With diffusion Monte Carlo on cohesion (with LDA's fixed nodes), we obtain for CaAlIO6 (P312, trigonal) a cohesive energy by diffusion Monte Carlo of 4.53 eV per atom. Calculations on LiNi5CoO8 (Immm, orthorhombic) with HSE06 hybrid DFT yield a mean altermagnetic splitting in HSE06 of 0.032 eV. Calculations on Cu3Te4Cl4 (Cmce, orthorhombic) with r²SCAN+rVV10 yield a magnetic moment of 0.00 μB/atom. Calculations on Lu2Zn2O5 (C2/m, monoclinic) with r2SCAN meta-GGA yield a computed band gap of 2.71 eV. With r2SCAN meta-GGA, we obtain for the (112) surface of FeRhAl2 (I4/mmm) a surface energy of 1.93 J/m2. Calculations on nickel ferrite (C2/m, monoclinic) with r²SCAN+U yield a computed band gap of 1.90 eV. With r²SCAN+DMFT at 600 K with a fixed double counting, paramagnetic, we obtain for HfMnB4 (P6/mmm) a paramagnet's gap by DMFT of 0.0 eV, a largest instantaneous local moment along one axis by DMFT of 2.53 μB and a lasting local moment by DMFT of 1.83 μB. Calculations on V2CoRu3GeAs (Pmm2, orthorhombic) (double counting: fixed, bands: r2scan, kelvin: 600) with r²SCAN+DMFT at 600 K with a fixed double counting yield a magnetic ions' share of the states at the poorer edge of the gap by DMFT, taken as 0 if there is no gap or a wide band sets it of 0.00 %. With r²SCAN+DMFT at 600 K, paramagnetic, we obtain for NaBeNi4Al6O18 (P2_1/m, monoclinic) (double counting: following, kelvin: 600) (remark: probably too wide) a paramagnet's gap by DMFT of 1.8 eV. Calculations on NiCu2GeP4 (Cm, monoclinic) with r²SCAN+rVV10 yield a density of 4.98 g/cm³, an energy above competing phases of 185 meV/atom, a cohesive energy of 3.99 eV/atom and a states at Fermi level of 0.31 per eV per atom. With r2SCAN meta-GGA, we obtain for Co3Pd5 (P4/mmm) a formation energy of -0.03 eV/atom. With r2SCAN meta-GGA, we obtain for MgTa2N4 (P6_3mc, hexagonal) a computed least direct gap of 1.85 eV. With r²SCAN+rVV10, we obtain for Ru2VO7 (P2_1/c, monoclinic) a largest atomic moment of 1.00 μB, a magnetisation of 0.00 T, a size of the spin polarisation at Fermi level of 0.00 % and a lead of parallel spins over the best other order of -66 meV per magnetic atom. With HSE06 hybrid DFT, we obtain for Y2CuO4 (Cmce, orthorhombic) a computed least direct gap of 3.40 eV, a density of 5.80 g/cm³ and an energy above competing phases of 35 meV/atom. Calculations on ScV3O6 (P1, triclinic) with r²SCAN+U yield a density of 4.64 g/cm³ and an energy above competing phases of 24 meV/atom. Calculations on zinc oxide (Cmmm, orthorhombic) with r2SCAN meta-GGA yield a volume of 10.6 Å³/atom. As measured, ZnO (P63mc) has a volume of 11.90 Å³/atom (293 K, diffraction).